Calculated properties

1. Ir₇Cd [#225], fixed Ir₇Ga cell: HSE06 calculated band gap Eg 0.00 eV
2. Cu₂HgSnSe₄ [#38]: r2SCAN calculated density 6.354 g cm⁻³, mean NN distance 2.453 Å [measured: Cu2HgSnSe4 (tetragonal, I-42m): density 6.514 g/cm³ (calculated from X-ray lattice parameters)]
3. AuCl₃ [#14], under 4 GPa pressure: r2SCAN+D3(BJ) a-axis lattice constant 6.010 Å, b 10.42 Å, lattice constant c 5.889 Å, calculated density 5.756 g cm⁻³, mean NN distance 2.278 Å, minimum distance from Au to its nearest neighbors 2.258 Å [measured: AuCl3 (P21/c): a = 6.57, b = 11.04, c = 6.44 Å (X-ray cell quoted from Acta Cryst. 11, on the paper's own axes); AuCl3 (P21/c) at ambient pressure: density 4.67 g/cm³]
4. PAt₃ [#148], fixed AsAt₃ cell: HSE06+D3(BJ) calculated band gap Eg 2.04 eV
5. HfSn₃S₇Se [#160]: MACE-MPA-0 (machine-learned potential) bulk modulus B 36 GPa
6. cubic SrSnO3 [Pm-3m], +1.5% biaxial strain in the (111) plane: CHGNet 0.3.0 (machine-learned potential) ΔE vs. the undeformed cell 4.231 meV/atom, average in-plane stress (tensile positive) 3.064 GPa
7. InGaMgO₄ [#160]: MS2 calculated band gap Eg 2.39 eV
8. Mo₃Ag [#223], fixed Mo₃Ir cell: PBEsol density of electronic states g(E) within roughly 0.2 eV on either side of the Fermi level 0.750 states/eV per atom